Task: estimate the r²SCAN+rVV10 result for La2AsN [R-3m].
Answer: atomic volume 23.4 Å^3/atom

Task: estimate the r²SCAN result for Zr3Ti2Si3 [Fmm2].
Answer: maximum on-site magnetic moment 0.68 μB, μ_0M_s 0.22 T, magnitude of the spin polarisation P at the Fermi energy 44 % and FM stabilisation energy against the most favourable competing order 6 meV per magnetic atom

Q: What does r²SCAN give for Ag6As4O13F [Cm] (remark: the magnetic order is undecided)?
A: The magnetic moment is 0.04 μB/atom.

Task: estimate the r²SCAN+rVV10 result for AgSbTe2 [P4/mmm].
Answer: incompressibility 60 GPa
In the lab, AgSbTe2 (rocksalt (B1), disordered Ag/Sb, Fm-3m) shows a bulk modulus of 45 GPa (powder, 300 K, high-pressure X-ray diffraction).

Task: estimate the RPBE result for the (0 1 0) facet of Mg2Zn5O7 [Cc].
Answer: DFT-RPBE adsorption energy E_ads of H 0.07 eV

Q: What does r²SCAN, without spin-orbit coupling, at 300 K give for AgAl3AsPS2 [Pmc21]?
A: The electron effective mass for density of states calculations is 1.20 m_e and the hole density-of-states effective mass is 1.78 m_e.

Task: estimate the r²SCAN result for RuO2 [P42/mnm].
Answer: ρ 7.02 g/cm^3 and electronic DOS g(EF) 0.37 per eV per atom
When it is measured, the density is 7.06 g/cm³.

Q: What does r²SCAN give for TiTa2N2 [R-3m]?
A: The atomic volume is 11.8 Å^3/atom.